{"compound": "phenacite-type trigermanium tetranitride", "system": "+2.4% uniaxial strain along [0001]", "method": "DFT (PBEsol)", "hole eff. mass (directional harmonic avg.) [mₑ]": 1.336}
{"compound": "pyrochlore cadmium pyroantimonate", "system": "+2% uniaxial strain along [001]", "method": "DFT (PBEsol)", "remark": "doubtful: the differences between the cells may be largely numerical noise or rounding", "hole eff. mass (directional harmonic avg.) [mₑ]": 2.696}
{"compound": "W₂MoS₄Se₂", "space_group": "P3m1", "method": "PBE+D3(BJ)", "hole eff. mass (directional harmonic avg.) [mₑ]": 0.730}
{"compound": "21R-carborundum", "system": "+1.6% biaxial strain in the (0001) plane, other dimensions held", "method": "DFT (PBEsol)", "hole eff. mass (directional harmonic avg.) [mₑ]": 0.501, "ΔE vs. the undeformed cell [meV atom⁻¹]": 9.597, "average in-plane stress (tensile positive) [GPa]": 9.049, "observed": "unstrained SiC (phase not stated): hole mass = 1 m_e"}
{"compound": "MgCd₄Zn₃O₈", "space_group": "Pm", "system": "+2.4% uniaxial strain along [001], other dimensions held", "method": "DFT (r2SCAN)", "hole eff. mass (directional harmonic avg.) [mₑ]": 0.446, "ΔE vs. the undeformed cell [meV atom⁻¹]": 3.941, "uniaxial stress (tension positive) [GPa]": 3.933}
{"compound": "Mo₄SSe₇", "space_group": "P3m1", "system": "+0.5% biaxial strain in the (0001) plane", "method": "DFT (LDA)", "hole eff. mass (directional harmonic avg.) [mₑ]": 0.970}
{"compound": "SnGeO₄", "space_group": "P2₁/c", "method": "DFT (PBEsol)", "hole eff. mass (directional harmonic avg.) [mₑ]": 1.931}
{"compound": "ScAlO₃ (scandium orthoaluminate)", "space_group": "Cm", "method": "DFT (PBE)", "remark": "doubtful", "hole eff. mass (directional harmonic avg.) [mₑ]": 1.838}
{"compound": "K₂MnS₂", "space_group": "Ibam", "system": "-1.6% uniaxial strain along [100]", "method": "DFT (PBEsol)", "hole eff. mass (directional harmonic avg.) [mₑ]": 0.940, "largest on-site spin moment [μ_B]": 4.056, "ΔE vs. the undeformed cell [meV atom⁻¹]": 0.606, "uniaxial stress (tension positive) [GPa]": -0.372, "observed": "unstrained K2MnS2 (orthorhombic K2MnS2 type, Ibam): ordered moment = 2.279 μB (single crystal, for Mn, 4 K, single-crystal neutron diffraction)"}
{"compound": "WMoSe₂Te₂", "space_group": "P3m1", "system": "+1.5% uniaxial strain along [11-20], other dimensions held", "method": "rev-vdW-DF2", "hole eff. mass (directional harmonic avg.) [mₑ]": 1.100, "ΔE vs. the undeformed cell [meV atom⁻¹]": 2.293, "uniaxial stress (tension positive) [GPa]": 2.183}
{"compound": "wurtzite BeSe", "space_group": "P63mc", "method": "revPBE+D3(BJ)", "hole eff. mass (directional harmonic avg.) [mₑ]": 0.435}
{"compound": "Ge₂Bi₂Te₅", "space_group": "Cm", "system": "-1% biaxial strain in the (100) plane", "method": "DFT (PBE)", "remark": "doubtful: the gap is so narrow that the bands may be inverted", "hole eff. mass (directional harmonic avg.) [mₑ]": 0.253}